Computed values

Compound	Symmetry	System	Method	Volume [Å³ per atom]	experiment
OsPdAs<sub>4</sub>	Pc, monoclinic	-	r2SCAN+rVV10	17.9	-
Ti2Fe3Sn	P-3m1	no spin	r2SCAN	13.2	-
GeSi4Te2	R-3m	-	r2SCAN	24.4	-
CaAu<sub>2</sub>	P6/mmm, hexagonal	-	PBEsol	21.7	CaAu2 (Imma): volume = 21.88 Å³/atom (diffraction)
KAl(SO<sub>4</sub>)<sub>2</sub>	P-3, trigonal	-	r2SCAN	12.8	KAl(SO4)2 (P321): volume = 12.72 Å³/atom (diffraction)
AgRhGeO<sub>4</sub>	Pnma, orthorhombic	-	r2SCAN	12.7	-
BaScO(BO<sub>3</sub>)	P-6, hexagonal	-	r2SCAN	13.8	-
NbO2Cl	P21/m	-	HSE06+D3	17.9	-